Simulation summary

We ran DFT-PBEsol on Ir2YSi2 (P4/nmm) and found that its lattice parameter a is 4.091 Å and its c-axis length is 9.789 Å. Experiment gives Ir2YSi2 (P4/nmm) a = 4.094, c = 9.686 Å (powder XRD). We ran DFT (r2SCAN) on Cl substituting for Si in Mg2Si (Fm-3m) (1 in 16) and found that its lattice parameter a is 6.366 Å and its volumetric strain based on volume per atom is 1.328 %.